EAM (force field) run on intermetallic Ti4Ni3 (space group P6/mmm, #191) finished: min. optical phonon freq. at Γ (imag. as negative) = 105.3 cm-1
GGA-PBEsol run on Au2ZnSiS4 (space group Pmn21, #31) finished: cell volume per atom = 20.1 Å³ per atom
r²SCAN run on intermetallic Cu2PtNiAl2 (space group P4mm, #99) finished: cell volume per atom = 12.7 Å³ per atom
r²SCAN run on osmium indium oxide (OsInO4) (space group P21/c, #14) finished: spin polarisation of the electronic states near the Fermi level = -1.19 %, maximum site-projected spin moment = 1.282 μB
HSEsol run on intermetallic HfCo3Zn2 (space group P4/mmm, #123), on the lattice of VCo3Zn2 finished: electronic density of states near the Fermi level (within about 0.2 eV) = 0.300 states/eV per atom
PET-OMat-S (machine-learned potential) run on intermetallic Ni2Ag3 (space group R-3m, #166) finished: Voigt–Reuss–Hill shear modulus = 41.72 GPa, aggregate Young's modulus Y (VRH) = 112.4 GPa, elastic stiffness constant C11 = 195.9 GPa, elastic stiffness constant C12 = 94.47 GPa, elastic stiffness constant C13 = 79.23 GPa, elastic stiffness constant C33 = 202.9 GPa
WC run on Sc6Al2CN (space group Fm-3m, #225), +2.4% uniaxial strain along [111] finished: calculated bandgap energy = 0.00 eV
GGA-PBEsol run on Y6PO12 (space group R-3) finished: formation energy from the elements = -3.24 eV/atom
GGA-PBEsol run on niobium titanium germanide (NbTiGe) (space group P-62m, #189) finished: Voigt–Reuss–Hill shear modulus = 83.89 GPa, aggregate Young's modulus Y (VRH) = 216.6 GPa, elastic stiffness constant C11 = 277.9 GPa, elastic stiffness constant C12 = 114.2 GPa, elastic stiffness constant C13 = 132.2 GPa, elastic stiffness constant C33 = 243.9 GPa
PBEsol+D3(BJ) run on ordered NaLaSe0.5S1.5 (space group Cm, #8) finished: calculated bandgap energy = 2.09 eV
GGA-PBEsol run on HfRh2Cu (space group P4/mmm) finished: formation energy from the elements = -0.67 eV/atom
HSE run on WN (space group Pm-3m), -1% biaxial strain in the (001) plane finished: cell volume per atom = 11.2 Å³ per atom [expt.: unstrained WN (P-6m2): volume 10.23 Å³/atom (diffraction)]
optB88-vdW run on titanium cobalt germanide (TiCoGe) (space group P-62m, #189), -2.4% uniaxial strain along [11-20] finished: net magnetization = 0.04 μB/atom
CHGNet 0.3.0+D3(BJ) (machine-learned potential) run on orthorhombic copper metagermanate, -0.5% uniaxial strain along [010] (remark: not the ground state) finished: cell volume per atom = 11.8 Å³ per atom [expt.: unstrained CuGeO3 (Pmma): volume 11.98 Å³/atom (diffraction)]
GGA-PBEsol run on SnPbSi2O8 (space group Cmmm) finished: hole effective mass (harmonic mean over directions) = 1.425 m₀, Voigt–Reuss–Hill shear modulus = 107.2 GPa, aggregate Young's modulus Y (VRH) = 277.1 GPa, Poisson's ratio (Hill) = 0.292, isotropic aggregate V_P = 7.327 km/s
DFT-LDA run on GaAlNSb (space group P-4m2, #115) finished: electronic density of states near the Fermi level (within about 0.2 eV) = 0.340 states/eV per atom